Bi3NF6 [Pbcm, orthorhombic]
functional: DFT (r2SCAN)
volume: 15.4 Å³ per atom

V2O3(SeO4)2 [C2/c]
functional: DFT (r2SCAN)
volume: 13.0 Å³ per atom

SrCaZnP2 [Cmc21]
functional: DFT (r2SCAN)
volume: 23.3 Å³ per atom

CdGaSbSe [R3m, rhombohedral]
functional: r2SCAN+rVV10
volume: 28.4 Å³ per atom

orthorhombic silicon diphosphide [Pbam, orthorhombic]
functional: r2SCAN+rVV10
volume: 20.7 Å³ per atom
lab value: SiP2 (Pa-3): volume 15.36 Å³/atom (diffraction)

zinc(II) sulfide (ZnS) [P3m1, trigonal]
functional: DFT (r2SCAN)
volume: 19.6 Å³ per atom
lab value: ZnS (10-layer polytype, P63mc): volume 19.76 Å³/atom (diffraction)

ordered Mg0.5Cd0.5SiAs2 [I-4, tetragonal]
functional: DFT (r2SCAN)
volume: 23.6 Å³ per atom

anhydrous zinc sulfate (ZnSO4) [F-43m, cubic]
functional: DFT (r2SCAN)
volume: 19.7 Å³ per atom
lab value: ZnSO4 (Pnma): volume 11.55 Å³/atom (diffraction)